PET-MAD-S 1.6 (machine-learned potential) predicts that Al$_{3}$Ga$_{3}$P$_{2}$As$_{2}$Sb$_{2}$ (space group Pc) ((2+2) SL) has a B$_{0}$ of 64 GPa.

MACE-MPA-0 (machine-learned potential) gives PdCo4 (space group C2/m) a B$_{0}$ of 184 GPa.

PBE+D3(BJ) gives SnGeS2Se2 (space group P3m1) (2 + 2 superlattice) a B$_{0}$ of 37 GPa.

PET-OMat-S (machine-learned potential) gives SrGaSi (space group Pmna) (2 + 2 superlattice) a B$_{0}$ of 48 GPa.

LAK predicts that zinc blende gallium monophosphide has a B$_{0}$ of 80 GPa. Measurements on it find a bulk modulus of 88.7 GPa (zincblende).

MACE-MPA-0 (machine-learned potential) gives In$_{2}$MnAlO$_{6}$ (indium manganese aluminum oxide) (space group P-3m1) ((2+2) SL) a B$_{0}$ of 169 GPa.

PET-OMAD-S+D3(BJ) (machine-learned potential) gives ordered KBr$_{0.25}$Cl$_{0.25}$I$_{0.5}$ (space group P2$_{1}$/m) ((2+2) SL) a B$_{0}$ of 17 GPa.

PBE+D3(BJ) predicts that BeBrCl (space group Ima2) (1 + 1 superlattice) has a B$_{0}$ of 11 GPa.

PET-OMat-S (machine-learned potential) predicts that InGaAlAs$_{2}$Sb (space group Pmn2$_{1}$) ((2+2) SL) has a B$_{0}$ of 51 GPa.

PET-OMat-S (machine-learned potential) predicts that MgVAsP (space group P-3m1) ((4+4) SL) has a B$_{0}$ of 88 GPa.

DFT (PBEsol) predicts that Li$_{2}$CuHgSb$_{2}$ (lithium copper mercury antimonide) (space group P3m1) ((1+1) SL) has a B$_{0}$ of 56 GPa.

GFN1-xTB (tight binding) gives ordered Si$_{0.5}$Ge$_{0.5}$ (space group Pmma) ((2+2) SL) a B$_{0}$ of 77 GPa.

PET-MAD-S 1.6 (machine-learned potential) gives ordered GeS$_{0.5}$Se$_{0.5}$ (space group Cm) (remark: doubtful: it relaxed to a cell whose proportions differ from the given one's by over 8%) a B$_{0}$ of 28 GPa.

rev-vdW-DF2 predicts that rock salt scandium(III) nitride (space group Fm-3m) has a B$_{0}$ of 208 GPa. In experiments on it, the bulk modulus is 221 GPa (powder, synchrotron XRD in a diamond anvil cell to 53.9 GPa).

SevenNet-0 (machine-learned potential) gives CoNiAsP (space group P-3m1) ((2+2) SL) a B$_{0}$ of 167 GPa.

DFT (PBEsol) gives ordered KSn$_{0.5}$Ge$_{0.5}$Sb (space group P3m1) ((1+1) SL) a B$_{0}$ of 25 GPa.

MACE-MPA-0 (machine-learned potential) predicts that LaYSc$_{2}$O$_{6}$ (lanthanum yttrium scandium oxide) (space group P-6m2) ((2+2) SL) has a B$_{0}$ of 141 GPa.

PET-MAD-S 1.6 (machine-learned potential) predicts that CsSnICl$_{2}$ (space group P4/mmm) has a B$_{0}$ of 21 GPa.

PET-OMat-S (machine-learned potential) predicts that GaAlBiSb (space group P3m1) (1 + 1 superlattice) has a B$_{0}$ of 40 GPa.

PET-OMAD-S (machine-learned potential) predicts that the Nb-W-Mo compound NbWMo$_{6}$ (space group Pmmm) ((1+1) SL) has a B$_{0}$ of 250 GPa.

PET-OMat-S (machine-learned potential) predicts that MnCoPt$_{2}$Pd$_{2}$Ni$_{2}$ (space group Pmmm) ((1+1) SL) has a B$_{0}$ of 165 GPa.

PET-OMat-S (machine-learned potential) predicts that PbGeC$_{2}$ (space group P6$_{3}$mc) has a B$_{0}$ of 122 GPa.

MEAM (force field) predicts that MnFeCo6 (space group Pmm2) (1 + 1 superlattice) has a B$_{0}$ of 197 GPa.

MACE-MPA-0 (machine-learned potential) gives the La-Th-Zn compound LaThZn$_{4}$ (space group Pmmm) ((1+1) SL) a B$_{0}$ of 52 GPa.

MACE-MPA-0 (machine-learned potential) predicts that Pb$_{3}$CdTe$_{2}$Se$_{2}$ (space group P2$_{1}$/m) ((2+2) SL) has a B$_{0}$ of 38 GPa.

PET-OMAD-S (machine-learned potential) gives ScVSiGe (space group Pm) ((1+1) SL) a B$_{0}$ of 127 GPa.

MACE-MPA-0 (machine-learned potential) predicts that Li6O2BrCl (space group P4/mmm) (1 + 1 superlattice) has a B$_{0}$ of 57 GPa.

MACE-MPA-0 (machine-learned potential) gives Hf4CN (space group I-4m2) a B$_{0}$ of 170 GPa.

SevenNet-l3i5 (machine-learned potential) gives Li2VS2 (space group Fmm2) a B$_{0}$ of 41 GPa.

SevenNet-0 (machine-learned potential) predicts that VGeO$_{4}$ (space group Cmmm) ((1+1) SL) has a B$_{0}$ of 215 GPa.

PET-MAD-S 1.6 (machine-learned potential) gives ordered HfW$_{0.5}$Mo$_{0.5}$Si$_{2}$ (space group Pmm2) a B$_{0}$ of 163 GPa.

EAM (force field) predicts that Fe2CuPtNi4 (space group P2/m) (1 + 1 superlattice) has a B$_{0}$ of 164 GPa.